Calculated properties

CoCu3Al in I4mm; EAM (force field) (remark: doubtful: the cell is unstable against strain in DFT); single-crystal elastic constant C44: 70.42 GPa; polycrystalline Poisson's ratio ν (Hill average): 0.395
chalcopyrite AgGaS2 in I-42d, (110) plane strained biaxially by +1.6%, remaining dimensions unchanged; HSE06 hybrid DFT; average distance from each atom to its closest neighbor: 2.377 Å; shortest S–neighbor distance in the first coordination shell: 2.305 Å; longest center-to-vertex distance in the S coordination polyhedron: 2.610 Å
Li8Cu in C2/m; PET-OMat-S (machine-learned potential); Hill-averaged shear modulus GH: 6.00 GPa; Hill-averaged Young's modulus: 16.01 GPa; polycrystalline Poisson's ratio ν (Hill average): 0.333; polycrystalline longitudinal elastic wave velocity vl: 4.428 km s⁻¹; speed of sound (shear waves, polycrystal): 2.213 km s⁻¹; ΘD (elastic): 282.5 K
Bi2O3 in P-421c; HSE06 hybrid DFT; electron effective mass: 0.34 m₀
Mg2TiO4 in Imma, -2.4% biaxial strain in the (010) plane, other dimensions held; r2SCAN0; theoretical smallest valence-to-conduction band gap at the same k-point: 6.231 eV
CO14 in R-3m; HSE06+D3 (remark: doubtful: two programs disagree under rVV10); theoretical smallest valence-to-conduction band gap at the same k-point: 6.644 eV
TlPtBiO6 in P312; MACE-MPA-0 (machine-learned potential); Hill-averaged shear modulus GH: 37.39 GPa; Hill-averaged Young's modulus: 97.80 GPa; single-crystal elastic constant C11: 166.5 GPa; single-crystal elastic constant C12: 78.89 GPa; single-crystal elastic constant C13: 52.98 GPa; single-crystal elastic constant C33: 98.85 GPa
Sc4TiCd5 in P4/mmm, -1% biaxial strain in the (110) plane; r2SCAN meta-GGA (remark: doubtful); volume: 20.9 Å³/atom
Sc2Te3 in R-3c; r2SCAN meta-GGA; theoretical density: 5.128 g/cc; average distance from each atom to its closest neighbor: 2.914 Å; cell length a: 7.278 Å; lattice constant c: 20.02 Å; mean bond length between the Sc site and its 6 nearest neighbours: 2.929 Å [observed: Sc2Te3 (phase not stated): density 5.29 g/cm³]
SrAu3Ni2 in P6/mmm; r2SCAN+rVV10; spin polarization near the Fermi level: -42.58 %; largest atomic spin magnetic moment: 0.277 μ_B
Sc4TiAsTe2 in P2/m; PET-OMat-S (machine-learned potential) (remark: not the ground state; without LO-TO splitting); highest Γ-point phonon frequency: 247 cm-1
S2As2O9 in P21/c; optB88-vdW; electron effective mass: 1.50 m₀
HgZr2Mo in P4/mmm; TM; formation energy: -0.20 eV per atom
ordered In0.2Ga0.8P0.2Sb0.8 in I-4; r2SCAN meta-GGA; electron effective mass: 0.03 m₀
La4CuO7 in C2/m, under an applied pressure of 10 GPa; r2SCAN meta-GGA; density of electronic states g(E) within roughly 0.4 eV on either side of the Fermi level: 0.059 states/eV per atom
tr3-CaSi2; HSE06 hybrid DFT; theoretical energy band gap: 0.00 eV [observed: band gap 0 eV (3-layer polytype, metallic, no gap)]